DFT results

KAgCaSeS (space group P$\bar{1}$) by DFT-r2SCAN -> theoretical E$_{g}$^dir 2.966 eV
ZrRuCoAl (space group F$\bar{4}$3m) by HISS -> theoretical E$_{g}$^dir 1.005 eV
CsGaSe$_{2}$ (space group C2/c) by DFT-PBEsol -> theoretical E$_{g}$^dir 2.504 eV
MgZn4SeTe4 (space group R3m) by DFT-HSE06 -> theoretical E$_{g}$^dir 1.719 eV
KAs$_{4}$O$_{6}$Br (space group P6/mmm), on the lattice of KAs4O6Cl by DFT-HSE06 -> theoretical E$_{g}$^dir 4.588 eV
AlP (space group P42/mnm), +3% biaxial strain in the (100) plane by GW (G₀W₀@PBE) -> theoretical E$_{g}$^dir 2.158 eV; vs experimental value: unstrained AlP (F-43m): smallest direct gap 3.6 eV (298 K, at zone centre)
KZnSb (space group P$\bar{6}$m2) by DFT-r2SCAN -> theoretical E$_{g}$^dir 0.992 eV
1T-HfS2 (space group P-3m1), -4.5% uniaxial strain along [11-20] by SOGGA11-X -> theoretical E$_{g}$^dir 4.151 eV
AgInTe$_{2}$ (space group I$\bar{4}$2m), +1% biaxial strain in the (110) plane by evGW0@r2SCAN -> theoretical E$_{g}$^dir 1.917 eV; vs experimental value: unstrained AgInTe2 (I-42d): smallest direct gap 1.12 eV (300 K, absorption)
ordered Hf$_{0.5}$Zr$_{0.5}$CoAs (space group P$\bar{4}$m2) by r2SCAN+rVV10 -> theoretical E$_{g}$^dir 1.625 eV
TiO$_{2}$ (space group Fd$\bar{3}$m) by DFT-HSE06 -> theoretical E$_{g}$^dir 3.357 eV; vs experimental value: TiO2 (anatase, I41/amd): smallest direct gap 3.5 eV
CdO (space group P3m1) by DFT-HSE06 -> theoretical E$_{g}$^dir 1.050 eV; vs experimental value: CdO (Fm-3m): smallest direct gap 2.35 eV (295 K)
ordered Sr$_{2}$BO$_{3}$Br$_{0.5}$Cl$_{0.5}$ (space group P3m1), on the lattice of Ba4B2O6BrCl by DFT-HSE06 -> theoretical E$_{g}$^dir 4.523 eV
CdHgSe2 (space group Cm), +1.5% biaxial strain in the (001) plane by DFT-HSE06 -> theoretical E$_{g}$^dir 0.593 eV
chalcopyrite AgAlSe$_{2}$, -2% uniaxial strain along [100] by DFT-PBEsol -> theoretical E$_{g}$^dir 1.084 eV; vs experimental value: unstrained AgAlSe2 (I-42d): band gap 2.7 eV (powder, diffuse reflectance)
ordered Sn$_{0.5}$Ge$_{0.5}$S$_{2}$ (space group I$\bar{4}$), +3% biaxial strain in the (100) plane by DFT-PBEsol -> theoretical E$_{g}$^dir 1.999 eV
ZrS$_{2}$ (space group P6$_{3}$mc) by RS-DDH -> theoretical E$_{g}$^dir 2.412 eV
ilmenite-type MgSiO$_{3}$, +4.5% uniaxial strain along [0001] by N12-SX -> theoretical E$_{g}$^dir 8.276 eV; vs experimental value: unstrained MgSiO3 (enstatite, Pbca): band gap 8.8 eV (300 K, normal-incidence specular reflectance)
Na2AgTlBr3Cl3 (space group No. 1) by sX-LDA (remark: doubtful: the cell may not be fully relaxed) -> theoretical E$_{g}$^dir 1.607 eV
ordered GaSbTe$_{2.5}$Se$_{0.5}$ (space group Cm), on the lattice of Ga2Al2Te5Se by r2SCAN+D3(BJ) -> theoretical E$_{g}$^dir 0.924 eV
FrRb$_{2}$TaO$_{4}$ (space group I$\bar{4}$2m), -2% biaxial strain in the (001) plane by DFT-HSE06 -> theoretical E$_{g}$^dir 4.851 eV
ordered Zr$_{0.5}$Ti$_{0.5}$S$_{2}$ (space group P$\bar{3}$m1), -2.25% biaxial strain in the (0001) plane, other dimensions held by PBEsol0 -> theoretical E$_{g}$^dir 1.883 eV
Ba3V2O8 (space group R-3m) by DFT-r2SCAN -> theoretical E$_{g}$^dir 4.352 eV; vs experimental value: optical gap 4.0 eV (rhombohedral, fundamental absorption boundary, optical absorption)
Sr$_{2}$K$_{2}$AsPO$_{8}$ (space group Amm2), on the lattice of Sr2Ag2AsPO8 by DD-RSH-CAM+SOC -> theoretical E$_{g}$^dir 8.776 eV
Pb2Cd2S3Te (space group Pm), +4.5% uniaxial strain along [010] by DFT-HSE06 -> theoretical E$_{g}$^dir 2.222 eV, E$_{strained}$ − E$_{unstrained}$ 6.637 meV per atom, σ (uniaxial, tension positive) 1.470 GPa
Zr3SSe5 (space group P3m1), +1% biaxial strain in the (0001) plane by HSE06+D3(BJ) -> theoretical E$_{g}$^dir 1.421 eV, E$_{strained}$ − E$_{unstrained}$ 2.180 meV per atom, half-trace of the in-plane stress tensor (compression negative) 1.471 GPa
alpha-PbO2-type SnO$_{2}$ by DSH -> theoretical E$_{g}$^dir 4.326 eV; vs experimental value: SnO2 (Pbcn): band gap 3.74 eV (film, optical transmission)
stannite-type Cu$_{2}$ZnGeSe$_{4}$, +2% biaxial strain in the (001) plane, other dimensions held by DFT-HSE06 -> theoretical E$_{g}$^dir 0.766 eV, E$_{strained}$ − E$_{unstrained}$ 7.424 meV per atom, half-trace of the in-plane stress tensor (compression negative) 2.619 GPa; vs experimental value: unstrained Cu2ZnGeSe4 (I-4): band gap 1.38 eV (powder, diffuse reflectance)
Bi4Sb2S3 (space group P-3m1) by r2SCAN+D3(BJ) -> theoretical E$_{g}$^dir 0.777 eV
ordered Mg$_{0.4}$Cd$_{0.6}$Se (space group R$\bar{3}$m), +1.8% shear strain between [1-100] and [11-20] by DD-r2SCANH -> theoretical E$_{g}$^dir 1.829 eV
ordered Zn$_{0.5}$Hg$_{0.5}$SnP$_{1.5}$Sb$_{0.5}$ (space group P1) by PBE0 -> theoretical E$_{g}$^dir 1.225 eV
AcAgOSe (space group P4/nmm) by CAM-B3LYP -> theoretical E$_{g}$^dir 4.554 eV